Calculated properties

r²SCAN with independent particles and HSE06's gap, at long wavelengths run on Rb3BiO3 [P2_13] finished: long-wavelength birefringence in the independent-particle approximation = 0.000, long-wavelength refractive index (IPA) = 1.79
r²SCAN with independent particles and HSE06's gap, at long wavelengths run on Sr2Sn [Pnma] finished: long-wavelength birefringence in the independent-particle approximation = 0.061, long-wavelength refractive index (IPA) = 3.79
r²SCAN with independent particles and HSE06's gap, at long wavelengths run on ordered ZnSe0.5S0.5 [P-4m2] finished: long-wavelength birefringence in the independent-particle approximation = 0.003, long-wavelength refractive index (IPA) = 2.37
r²SCAN+rVV10 with independent particles and HSE06's gap, at long wavelengths run on Rb2AgRhBr6 [P-3m1] finished: long-wavelength birefringence in the independent-particle approximation = 0.007, long-wavelength refractive index (IPA) = 2.01
r²SCAN+rVV10 with independent particles and HSE06's gap, at long wavelengths run on Ag3TaTe2Se2 [Cmm2] finished: long-wavelength birefringence in the independent-particle approximation = 0.066, long-wavelength refractive index (IPA) = 2.60
r²SCAN+rVV10 with independent particles and HSE06's gap, at long wavelengths run on pyrochlore Mn2In2O7 finished: long-wavelength birefringence in the independent-particle approximation = 0.000, long-wavelength refractive index (IPA) = 2.45
r²SCAN with independent particles and HSE06's gap, at long wavelengths run on LiInTe2 [I-42d] finished: long-wavelength birefringence in the independent-particle approximation = 0.003, long-wavelength refractive index (IPA) = 2.58
an independent-particle absorption spectrum (r²SCAN+rVV10, shifted to G0W0's gap) run on SbAsTe3 [C2/m] finished: long-wavelength birefringence in the independent-particle approximation = 1.569, spread of the absorption onset energy E_onset between polarisations = 0.13 eV, long-wavelength refractive index (IPA) = 5.90, high-frequency dielectric constant ε_∞ in the independent-particle approximation = 34.81, photovoltaic efficiency limit for an absorber thickness of 100 nm = 9.4 %, calculated absorption onset relative to the band gap = 0.12 eV
r²SCAN with independent particles and HSE06's gap, at long wavelengths run on YGaN2 [Pna2_1] finished: long-wavelength birefringence in the independent-particle approximation = 0.074, long-wavelength refractive index (IPA) = 2.35
r²SCAN with independent particles and HSE06's gap, at long wavelengths run on Mg2ZnTe3 [Cc] finished: long-wavelength birefringence in the independent-particle approximation = 0.006, long-wavelength refractive index (IPA) = 2.41
r²SCAN with independent particles and HSE06's gap, at long wavelengths run on TiSnO4 [Cmmm] finished: long-wavelength birefringence in the independent-particle approximation = 0.192, long-wavelength refractive index (IPA) = 2.16
r²SCAN with independent particles and HSE06's gap, at long wavelengths run on Cu2MgGeTe3S [Cm] finished: long-wavelength birefringence in the independent-particle approximation = 0.283, long-wavelength refractive index (IPA) = 3.11
r²SCAN+U with independent particles and r²SCAN+U's gap, at long wavelengths run on spinel MnFe2O4 [Fd-3m] finished: long-wavelength birefringence in the independent-particle approximation = 0.000, long-wavelength refractive index (IPA) = 2.42 [measured: refractive index = 2.3 (jacobsite, at 589 nm)]
r²SCAN+U with independent particles and r²SCAN+U's gap, at long wavelengths run on Ni3(AsO4)2 [Cmce] finished: long-wavelength birefringence in the independent-particle approximation = 0.031, long-wavelength refractive index (IPA) = 2.02
r²SCAN+rVV10 with independent particles and HSE06's gap, at long wavelengths run on Tl2MgSnTe4 [I-42m] finished: long-wavelength birefringence in the independent-particle approximation = 0.087, long-wavelength refractive index (IPA) = 3.26
r²SCAN with independent particles and HSE06's gap, at long wavelengths run on CsRe3O6F10 [P-1] finished: long-wavelength birefringence in the independent-particle approximation = 0.178, long-wavelength refractive index (IPA) = 1.71
r²SCAN+rVV10 with independent particles and HSE06's gap, at long wavelengths run on In4Sb2S9 [P-3c1] finished: long-wavelength birefringence in the independent-particle approximation = 0.004, long-wavelength refractive index (IPA) = 3.15
r²SCAN+U with independent particles and r²SCAN+U's gap, at long wavelengths run on In3VO6 [R-3] finished: long-wavelength birefringence in the independent-particle approximation = 0.058, long-wavelength refractive index (IPA) = 2.16
r²SCAN with independent particles and HSE06's gap, at long wavelengths run on ordered In0.75Al1.25O3 [Ia-3d] finished: long-wavelength birefringence in the independent-particle approximation = 0.000, long-wavelength refractive index (IPA) = 1.84
r²SCAN with independent particles and HSE06's gap, at long wavelengths run on Hf2ZrN4 [Cmcm] finished: long-wavelength birefringence in the independent-particle approximation = 0.391, long-wavelength refractive index (IPA) = 3.10
r²SCAN+rVV10 with independent particles and HSE06's gap, at long wavelengths run on B4C [Cm] finished: long-wavelength birefringence in the independent-particle approximation = 0.051, long-wavelength refractive index (IPA) = 2.58 [measured: B4C (trigonal, R-3m): refractive index = 3.231 (at 589 nm)]
r²SCAN with independent particles and HSE06's gap, at long wavelengths run on ZnAl2O4 spinel [Fd-3m] finished: long-wavelength birefringence in the independent-particle approximation = 0.000, long-wavelength refractive index (IPA) = 1.74 [measured: refractive index = 1.805 (at 589 nm)]
r²SCAN with independent particles and HSE06's gap, at long wavelengths run on RbInTe2 [I4/mcm] finished: long-wavelength birefringence in the independent-particle approximation = 0.278, long-wavelength refractive index (IPA) = 2.60
r²SCAN with independent particles and HSE06's gap, at long wavelengths run on o-Zr3N4 finished: long-wavelength birefringence in the independent-particle approximation = 0.147, long-wavelength refractive index (IPA) = 2.97 [measured: Zr3N4 (phase not stated): refractive index = 3.2]
r²SCAN+U with independent particles and r²SCAN+U's gap, at long wavelengths run on A-site-ordered perovskite SrCu3Sn4O12 finished: long-wavelength birefringence in the independent-particle approximation = 0.000, long-wavelength refractive index (IPA) = 2.14
r²SCAN+rVV10 with independent particles and HSE06's gap, at long wavelengths run on stannite-type Cu2ZnSiTe4 finished: long-wavelength birefringence in the independent-particle approximation = 0.123, long-wavelength refractive index (IPA) = 3.16
r²SCAN with independent particles and HSE06's gap, at long wavelengths run on ordered Ga0.5Al0.5N [Pmc2_1] finished: long-wavelength birefringence in the independent-particle approximation = 0.031, long-wavelength refractive index (IPA) = 2.10
r²SCAN with independent particles and G0W0's gap, at long wavelengths run on Mg2HgTe3 [Cc] finished: long-wavelength birefringence in the independent-particle approximation = 0.022, long-wavelength refractive index (IPA) = 2.47
r²SCAN+rVV10 with independent particles and HSE06's gap, at long wavelengths run on Cu2HgSiTeS3 [Cm] finished: long-wavelength birefringence in the independent-particle approximation = 0.192, long-wavelength refractive index (IPA) = 2.91
r²SCAN with independent particles and HSE06's gap, at long wavelengths run on KMgH3 [Pm-3m] finished: long-wavelength birefringence in the independent-particle approximation = 0.000, long-wavelength refractive index (IPA) = 1.77
r²SCAN+U+rVV10 with independent particles and r²SCAN+U+rVV10's gap, at long wavelengths run on Cs3Mo2Br9 [P6_3/mmc] finished: long-wavelength birefringence in the independent-particle approximation = 0.020, long-wavelength refractive index (IPA) = 1.97
r²SCAN+rVV10 with independent particles and HSE06's gap, at long wavelengths run on SrSn3Te4 [P4/mmm] finished: long-wavelength birefringence in the independent-particle approximation = 0.890, long-wavelength refractive index (IPA) = 5.24